Computed values

- simple cubic tin: r2SCAN average volume per atom 28.6 Å³/atom; vs measured: Sn (I41/amd): volume 27.05 Å³/atom (diffraction)
- Ba2 Br1 Ga1 O3 (#129), at p = 3 GPa: PBEsol average volume per atom 17.4 Å³/atom
- Ag2 Cu3 Fe1 Sn6 (#156): PET-OMat-S (machine-learned potential) average volume per atom 20.8 Å³/atom
- Hf3Si3N8 (C2), -0.5% biaxial strain in the (001) plane: PBEsol average volume per atom 11.4 Å³/atom
- alpha-KrF2 (I4/mmm), at 2 GPa: PET-MAD-S 1.6+D3(BJ) (machine-learned potential) average volume per atom 17.1 Å³/atom
- rhombohedral graphite (carbon), at p = 4 GPa: r2SCAN+rVV10 average volume per atom 8.1 Å³/atom; vs measured: C (R-3m) at ambient pressure: volume 8.74 Å³/atom (diffraction)
- LaPb (Pm-3m): MACE-MPA-0 (machine-learned potential) average volume per atom 33.1 Å³/atom
- B1 Ge1 Ni4 (#123): optB88-vdW average volume per atom 11.6 Å³/atom
- Al1 C2 Nb4 Zn1 (#187): PET-OMat-S (machine-learned potential) average volume per atom 14.8 Å³/atom
- Al2 Li2 Se1 Te3 (#5): SG4 average volume per atom 27.6 Å³/atom
- Cs1 Na2 Nb1 Se4 (#121): r2SCAN average volume per atom 33.4 Å³/atom
- Al1 C4 Ta3 (#12): MACE-MPA-0 (machine-learned potential) average volume per atom 10.9 Å³/atom